Within r²SCAN, Fe3Co2Ni3 (P4mm) is found to have a C44 of 57.32 GPa and a highest spin moment of any atom of 2.950 μ_B.
Within SevenNet-0 (machine-learned potential), Hf3Zr2C5 (I4/mmm) is found to have a C44 of 122.3 GPa, a Poisson's ratio (Voigt–Reuss–Hill average) of 0.247, a longitudinal sound speed in the polycrystalline material of 6.708 km/s, a transverse sound velocity vt of the polycrystalline aggregate of 3.888 km/s and a Debye temperature from elastic constants of 548.9 K.
α-quartz SiO2 was studied in r²SCAN, where its C44 equals 59.43 GPa, its longitudinal sound speed in the polycrystalline material equals 6.090 km/s, its transverse sound velocity vt of the polycrystalline aggregate equals 4.109 km/s and its Debye temperature from elastic constants equals 572.9 K. In experiments on it, the C44 is 57.94 GPa (quartz, single crystal, constant electric field), the longitudinal speed of sound is 5900 m/s (quartz), the transverse speed of sound is 4.09 km/s (295 K, Voigt-Reuss-Hill average of measured elastic constants) and the Debye temperature is 567 K (from elastic constants, from Voigt-Reuss-Hill speeds of measured elastic constants).
Within SevenNet-l3i5 (machine-learned potential), tetragonal VAu3 (P4/nmm) (remark: doubtful: it relaxed to a cell whose proportions differ from the given one's by over 8%) is found to have a C44 of 29.89 GPa and a Poisson's ratio (Voigt–Reuss–Hill average) of 0.445.
hexagonal MnFe2Ni (P-6m2) was studied in MEAM (force field), where its C44 equals 36.41 GPa, its Poisson's ratio (Voigt–Reuss–Hill average) equals 0.363, its longitudinal sound speed in the polycrystalline material equals 5.416 km/s, its transverse sound velocity vt of the polycrystalline aggregate equals 2.509 km/s and its Debye temperature from elastic constants equals 370.1 K.
Within PET-MAD-S 1.6 (machine-learned potential), tetragonal K2NaNbSe4 (I-42m) is found to have a C44 of 2.21 GPa and a Poisson's ratio (Voigt–Reuss–Hill average) of 0.352.
orthorhombic SrAuZn2Ge (Fmm2) was studied in MACE-MPA-0 (machine-learned potential), where its C44 equals 31.37 GPa, its Poisson's ratio (Voigt–Reuss–Hill average) equals 0.326, its longitudinal sound speed in the polycrystalline material equals 3.541 km/s, its transverse sound velocity vt of the polycrystalline aggregate equals 1.800 km/s and its Debye temperature from elastic constants equals 216.9 K.
Within MACE-MPA-0 (machine-learned potential), rhombohedral Ag5Al2 (R-3m) is found to have a C44 of 23.18 GPa, a Poisson's ratio (Voigt–Reuss–Hill average) of 0.353, a longitudinal sound speed in the polycrystalline material of 3.697 km/s, a transverse sound velocity vt of the polycrystalline aggregate of 1.762 km/s and a Debye temperature from elastic constants of 228.2 K.
La4AgZn2Al (R-3m) was studied in PET-MAD-S 1.6 (machine-learned potential), where its C44 equals 12.22 GPa, its Poisson's ratio (Voigt–Reuss–Hill average) equals 0.368, its longitudinal sound speed in the polycrystalline material equals 3.247 km/s, its transverse sound velocity vt of the polycrystalline aggregate equals 1.485 km/s and its Debye temperature from elastic constants equals 166.0 K.
Within PET-OMat-S (machine-learned potential), tetragonal Y3Fe2B2N3 (I4/mmm) is found to have a C44 of 104.3 GPa, a Poisson's ratio (Voigt–Reuss–Hill average) of 0.236, a longitudinal sound speed in the polycrystalline material of 7.227 km/s, a transverse sound velocity vt of the polycrystalline aggregate of 4.246 km/s and a Debye temperature from elastic constants of 608.8 K.
Within optB88-vdW, trigonal PbSb2O6 (P-31m) is found to have a C44 of 40.47 GPa, a Poisson's ratio (Voigt–Reuss–Hill average) of 0.304, a longitudinal sound speed in the polycrystalline material of 4.800 km/s, a transverse sound velocity vt of the polycrystalline aggregate of 2.545 km/s and a Debye temperature from elastic constants of 340.1 K.
Within MACE-MPA-0 (machine-learned potential), rhombohedral LaY4 (R-3m) is found to have a C44 of 17.88 GPa, a Poisson's ratio (Voigt–Reuss–Hill average) of 0.275, a longitudinal sound speed in the polycrystalline material of 3.673 km/s, a transverse sound velocity vt of the polycrystalline aggregate of 2.045 km/s and a Debye temperature from elastic constants of 210.6 K.
tetragonal Ti4HfGe3 (I4/mcm) was studied in PET-OMat-S (machine-learned potential), where its C44 equals 31.15 GPa, its maximum zone-centre vibrational frequency of the computational cell equals 296.7 cm^-1, its Poisson's ratio (Voigt–Reuss–Hill average) equals 0.301, its longitudinal sound speed in the polycrystalline material equals 5.310 km/s, its transverse sound velocity vt of the polycrystalline aggregate equals 2.835 km/s and its Debye temperature from elastic constants equals 368.3 K.
trigonal Sc2Ir3Ga (P-3m1) was studied in PET-MAD-S 1.6 (machine-learned potential), where its C44 equals 75.47 GPa, its Poisson's ratio (Voigt–Reuss–Hill average) equals 0.305, its longitudinal sound speed in the polycrystalline material equals 4.788 km/s, its transverse sound velocity vt of the polycrystalline aggregate equals 2.534 km/s and its Debye temperature from elastic constants equals 337.6 K.
rhombohedral FeCo5Pd (R3m) was studied in MACE-MPA-0 (machine-learned potential), where its C44 equals 62.27 GPa, its Poisson's ratio (Voigt–Reuss–Hill average) equals 0.314, its longitudinal sound speed in the polycrystalline material equals 5.479 km/s, its transverse sound velocity vt of the polycrystalline aggregate equals 2.856 km/s and its Debye temperature from elastic constants equals 416.6 K.
orthorhombic Fe3Al (Immm) was studied in PET-OMat-S (machine-learned potential), where its C44 equals 125.3 GPa, its Poisson's ratio (Voigt–Reuss–Hill average) equals 0.337, its longitudinal sound speed in the polycrystalline material equals 5.303 km/s, its transverse sound velocity vt of the polycrystalline aggregate equals 2.631 km/s and its Debye temperature from elastic constants equals 386.8 K.